First-principles data

Calculations on ScCuOSe in Pmm2 (on the lattice of ScCuOTe) with PBE0 yield a calculated E<sub>g</sub> of 1.65 eV. With LDA, we obtain for monoclinic MoVSn<sub>2</sub>Se<sub>8</sub> in Pm, No. 6 ((001)-plane biaxial strain: +1.6%, cell clamped out of plane) a density of states N(E) averaged over approximately E<sub>F</sub> ± 0.4 eV of 0.454 states/eV per atom. With GFN1-xTB (tight binding), we obtain for orthorhombic GeSi<sub>5</sub> in Imm2, No. 44 (remark: without LO-TO splitting) a maximum zone-center phonon frequency (no LO-TO splitting) of 441 cm⁻¹. With CHGNet 0.3.0+D3(BJ) (machine-learned potential), we obtain for trigonal ordered HfS<sub>0.5</sub>Se<sub>1.5</sub> in P-3m1, No. 164 (biaxially strained by -1% in the (0001) plane) a strain energy E<sub>s</sub> of 1.083 meV/atom and an average in-plane normal stress (+ tensile, − compressive) of -0.754 GPa. Experimentally, KTaO3 (Pm-3m) has a band gap of 3.5 eV (powder, diffuse reflectance). With HSE06@PBE, we obtain for cubic perovskite KTaO<sub>3</sub> a calculated E<sub>g</sub> of 3.90 eV. With LDA, we obtain for ZrSi2CGe2 in Imm2 a volume of 18.8 Å³ per atom. Experimentally, unstrained TiN (rock-salt, Fm-3m) has a bulk modulus of 318 GPa. With RPBE+SOC, we obtain for cubic TiN in Fm-3m, No. 225 (cell parameters taken from ZrN) a compression modulus of 79 GPa. Calculations on tetragonal CuAl<sub>2</sub> in I4/mmm, No. 139 (biaxially strained by +1.2% in the (001) plane) with EAM (force field) yield a strain energy E<sub>s</sub> of 2.101 meV/atom and an average in-plane normal stress (+ tensile, − compressive) of 2.085 GPa. Calculations on GeBi2Sb2Se7 in P3m1 with PBE0@PBE (remark: doubtful: the step to a band edge, which was taken from another method's bands, may not hold here) yield a calculated smallest direct gap of 0.745 eV. With MS2, we obtain for Co2NiAl6 in P-3m1 (remark: doubtful: it includes the strain energy of another functional's geometry) a ΔE<sub>f</sub> of -0.25 eV/atom. With PBEsol, we obtain for monoclinic Zn<sub>10</sub>SSe<sub>8</sub>Te in Cm, No. 8 (biaxially strained by -3% in the (001) plane) a largest Te–ligand distance in the first coordination shell of 2.583 Å and a relative change in the (001) interplanar spacing of 2.473 %. With LDA, we obtain for Ti2CuAl in Pmmm a density of states N(E) averaged over approximately E<sub>F</sub> ± 0.2 eV of 0.953 states/eV per atom and a Fermi velocity averaged over the Fermi surface of 3.289 10⁵ m/s. With PBE, we obtain for monoclinic ordered Ge<sub>0.3125</sub>Si<sub>0.6875</sub> in Pm, No. 6 (biaxially strained by +0.5% in the (001) plane) a hole effective mass m<sub>h</sub>* harmonically averaged over directions of 0.157 m_0, a strain energy E<sub>s</sub> of 0.669 meV/atom and an average in-plane normal stress (+ tensile, − compressive) of 0.974 GPa. Calculations on tetragonal SrCdPF in P4/nmm, No. 129 with rVV10 yield a G<sub>H</sub> of 27.89 GPa, a Young's modulus (Voigt–Reuss–Hill average) of 71.51 GPa, an elastic constant C<sub>11</sub> of 118.0 GPa, an elastic constant C<sub>12</sub> of 24.34 GPa and an elastic constant C<sub>13</sub> of 36.42 GPa. With PBEsol, we obtain for Zr2CN in R-3m a ΔE<sub>f</sub> of -1.49 eV/atom. Calculations on tetragonal CdCoTe<sub>2</sub> in P-4m2, No. 115 with PBE yield a maximum site-projected spin moment of 1.908 μB and a hole effective mass m<sub>h</sub>* harmonically averaged over directions of 0.635 m_0. Calculations on hexagonal YAgGe in P-62m, No. 189 (-2% uniaxial deformation along [11-20]) with r2SCAN (remark: doubtful: the k-mesh, or the interpolation on it, may be too coarse) yield a density of states N(E) averaged over approximately E<sub>F</sub> ± 0.2 eV of 0.102 states/eV per atom. Calculations on a two-dimensional crystal of HfPtSSe<sub>3</sub> with r2SCAN (remark: doubtful) yield a CBM depth below vacuum of 4.84 eV. Calculations on TaNb2Mo3Co7 in R3m with PBE yield a magnetic moment per atom of 0.03 μ_B/atom. As measured, LiRhAl2 (Fm-3m) has a = 5.977 Å (diffraction). Calculations on LiRhAl2 in Fm-3m with PBE yield a mass density of 4.954 g/cm³, a mean NN distance of 2.613 Å, a length of lattice vector a of 6.033 Å and a mean Al-site bond distance (CN = 8) of 2.613 Å. With PBE, we obtain for trigonal YSc<sub>2</sub>N<sub>3</sub> in P-3m1, No. 164 (-1.6% uniaxial deformation along [1-100]) a frequency of the lowest Γ-point optical mode (negative values denote imaginary frequencies) of 142.8 cm⁻¹. With LDA, we obtain for GaIn2Sb2As in P3m1 a ΔE<sub>f</sub> of -0.07 eV/atom. Calculations on TaNbC2 in P-6 (on the lattice of TaNbN2) with PBEsol yield a density of states N(E) averaged over approximately E<sub>F</sub> ± 0.4 eV of 0.581 states/eV per atom. With LAK, we obtain for trigonal PbCdSe<sub>2</sub> in P3m1, No. 156 (pressure: 2 GPa) (remark: doubtful) a hole effective mass m<sub>h</sub>* harmonically averaged over directions of 0.600 m_0.